First-principles data

When Ge4SeTe3 (#12) (pressure: 8 GPa) is calculated with PBEsol, the volume per atom is 22.0 Å^3/atom.
When CdZn3Se2Te2 (#6) (pressure: 0.5 GPa) is calculated with MACE-MPA-0+D3(BJ) (machine-learned potential), the volume per atom is 26.6 Å^3/atom.
We ran PET-OMat-S (machine-learned potential) on Mo10Ge3Si3 (#42) (-1.2% [100] uniaxial strain) and found that its volume per atom is 14.7 Å^3/atom.
When wurtzite MgS (#186) is calculated with PBEsol, the volume per atom is 22.5 Å^3/atom. Experimentally, MgS (Fm-3m) has a volume of 17.61 Å³/atom (diffraction).
We ran MACE-MPA-0 (machine-learned potential) on HfTi5N6 (#187) and found that its volume per atom is 9.8 Å^3/atom.
When SiO2 (#180) (pressure: 4 GPa) is calculated with BKS (force field), the volume per atom is 13.5 Å^3/atom. Measurements on SiO2 (P6222) at ambient pressure find a volume of 13.23 Å³/atom (diffraction).
We ran PET-OMat-S (machine-learned potential) on RuCoNiSi6 (Imm2) and found that its volume per atom is 13.8 Å^3/atom.
We ran PBEsol on Pb3SiC2 (#156) (pressure: 3 GPa) and found that its volume per atom is 19.8 Å^3/atom.
When CrVSb2 (#164) is calculated with PET-OMat-S (machine-learned potential), the volume per atom is 20.9 Å^3/atom.
We ran MACE-MPA-0 (machine-learned potential) on Ge2SnZrO6 (#225) and found that its volume per atom is 13.8 Å^3/atom.
When WNb2C3 (#164) (under biaxial strain of +2% in the (0001) plane) is calculated with PET-OMAD-S (machine-learned potential), the volume per atom is 10.9 Å^3/atom.
We ran PET-OMAD-S (machine-learned potential) on Ga4Sb3Bi (#215) and found that its volume per atom is 29.3 Å^3/atom.
We ran PBE on Cu4In3Sn (#25) and found that its volume per atom is 18.3 Å^3/atom.
When CdS (#187) is calculated with optB88-vdW, the volume per atom is 21.4 Å^3/atom. Measurements on CdS (F-43m) find a volume of 24.81 Å³/atom (diffraction).
We ran PBE on Cu2NiO3 (#131) and found that its volume per atom is 10.9 Å^3/atom.
When rocksalt MgO (pressure: 10 GPa) is calculated with r2SCAN, the volume per atom is 8.8 Å^3/atom. In experiments on MgO (Fm-3m) at ambient pressure, the volume is 9.34 Å³/atom (diffraction).
We ran SCAN on cubic perovskite PbSnO3 (#221) and found that its volume per atom is 13.4 Å^3/atom. In experiments on PbSnO3 (Fd-3m), the volume is 15.39 Å³/atom (diffraction).
We ran PBE on In2O (#224) and found that its volume per atom is 22.4 Å^3/atom.
We ran LDA on Ge5Si3 (#8) (under biaxial strain of +2% in the (001) plane) and found that its volume per atom is 22.0 Å^3/atom.
When willemite-II Si3N4 (under biaxial strain of -1.5% in the (001) plane) is calculated with MACE-MPA-0 (machine-learned potential), the volume per atom is 9.6 Å^3/atom. In experiments on unstrained Si3N4 (P63/m), the volume is 10.40 Å³/atom (295 K, diffraction).
When PtNi2 (#10) is calculated with EAM (force field), the volume per atom is 11.9 Å^3/atom.
When CoPtCu6 (#187) is calculated with PBE, the volume per atom is 12.5 Å^3/atom.
We ran PET-OMat-S (machine-learned potential) on IrCoGeSi (#4) (-1.5% [100] uniaxial strain) and found that its volume per atom is 13.3 Å^3/atom.
When TiNbCP (#160) is calculated with PBEsol, the volume per atom is 12.9 Å^3/atom.